DFT results

Formula & Symmetry & Case & Method & Remark & Result & experimental value \\
\hline
PdNiSi2 & Pmmn & - & optB88-vdW & - & D(E) averaged from about 0.4 eV below to about 0.4 eV above E$_F$ 0.300 states/eV per atom & - \\
In$_2$AlNSb$_2$ & No. 119 & - & LDA & doubtful: the average over energy may be far from the value at the Fermi level itself, and can even change the other way & D(E) averaged from about 0.4 eV below to about 0.4 eV above E$_F$ 0.260 states/eV per atom & - \\
TiReS$_2$Te$_2$ & No. 156 & - & r2SCAN+rVV10 & - & D(E) averaged from about 0.4 eV below to about 0.4 eV above E$_F$ 0.730 states/eV per atom & - \\
La$_6$LuSc & No. 25 & periodic 1/1 multilayer & r2SCAN & - & D(E) averaged from about 0.4 eV below to about 0.4 eV above E$_F$ 1.565 states/eV per atom & - \\
ordered Zr$_{0.5}$Ti$_{0.5}$Si & No. 26 & periodic 4/4 multilayer & PBE & doubtful: the average over energy may be far from the value at the Fermi level itself, and can even change the other way & D(E) averaged from about 0.4 eV below to about 0.4 eV above E$_F$ 0.376 states/eV per atom & - \\
LuAuGe & No. 186 & - & PBEsol & - & D(E) averaged from about 0.4 eV below to about 0.4 eV above E$_F$ 0.160 states/eV per atom & - \\
SiMoN2 & P63/mmc & - & PW91 & - & D(E) averaged from about 0.4 eV below to about 0.4 eV above E$_F$ 0.287 states/eV per atom & - \\
cobalt & No. 225 & - & LDA (VWN) & - & D(E) averaged from about 0.4 eV below to about 0.4 eV above E$_F$ 1.225 states/eV per atom; degree of spin polarisation around E$_F$ -59.40 %; highest spin magnetic moment among all atomic sites 1.660 μ_B & Co (cubic close-packed (fcc), nanocrystalline, Fm-3m): ordered moment = 1.8 μB (film, 21.6 nm, for Co, 300 K, SQUID magnetometry) \\